NiZnScMg [No. 216] | r2SCAN+rVV10 | density of states N(E) averaged over approximately E_F ± 0.2 eV 0.587 states/eV per atom | average Fermi velocity 5.405 10⁵ m/s
IrPt7 [Fm-3m] | r2SCAN+SOC | E_form 0.05 eV per atom
1T-palladium diselenide, +2% uniaxial strain along [0001] | hybrid DFT (HSE06) | lowest ω_opt(Γ) (< 0 if imaginary) 151.8 1/cm
PtRh [No. 141] | PBEsol+DMFT | largest screened d-shell local moment in the paramagnetic phase 0.199 μ_B | max. instantaneous d moment 1.310 μ_B | quasiparticle mass renormalisation 1.162
Zn4Co2Mn [No. 166] | DFT (r2SCAN) | magnetic moment per atom 0.88 Bohr magnetons per atom
Pb2MnTeO6 [Fm-3m] | DFT-PBEsol (remark: not the ground state) | V/N 13.0 Å³ per atom
ZrTa3C4 [No. 187] | DFT (r2SCAN) | phonon resistivity ρ_ph perpendicular to c at T = 300 K 60.15 uOhm cm | c-axis resistivity due to electron-phonon scattering at 300 K 41.82 uOhm cm | electron-phonon coupling strength λ 0.912 | electron mean free path λ (300 K) 3.542 nm
TiZrS4 [No. 164], -0.75% biaxial strain in the (0001) plane | r2SCAN+D3(BJ) | calculated minimum direct energy gap 0.699 eV
Sb3AlN3P [No. 156] | hybrid DFT (HSE06) (remark: without LO-TO splitting) | highest optical phonon frequency at Γ 630 1/cm
In3Al5Cu2Ag2 [No. 42] | hybrid DFT (HSE06) | calculated energy gap 0.00 eV
Zn2Cd4SeTe5 [P3m1], -1.5% biaxial strain in the (0001) plane | DFT (r2SCAN) | V/N 31.3 Å³ per atom
IrZr5 [No. 65], on the lattice of Nb5Ir | PET-OMat-S (machine-learned potential) (remark: without LO-TO splitting) | highest optical phonon frequency at Γ 239 1/cm
Ti2NbSi2 [P4/mbm] | AM05 | E_form -0.85 eV per atom
Ga5P4Sb [No. 119] | hybrid DFT (HSE06) | E_form -0.42 eV per atom
YNiSb [F-43m] | PBEsol+SOC | calculated minimum direct energy gap 1.164 eV
FeLaGe3 [No. 107], -2.25% biaxial strain in the (001) plane | optB88-vdW | V/N 18.8 Å³ per atom [experiment: unstrained FeLaGe3 (I4mm): volume 19.01 Å³/atom (295 K, diffraction)]